Simulation summary

Compound & Space group & Case & Functional & Calculated band gap [eV] & experiment \\
\hline
YTlSSe & P-6m2 & -1.2% uniaxial strain along [0001] & hybrid DFT (HSE06) & 1.81 & - \\
YNi2B2C & I4/mmm & -2.4% biaxial strain in the (100) plane & hybrid DFT (HSE06) & 0.00 & unstrained YNi2B2C (I4/mmm): band gap = 0 eV (a metal, no gap) \\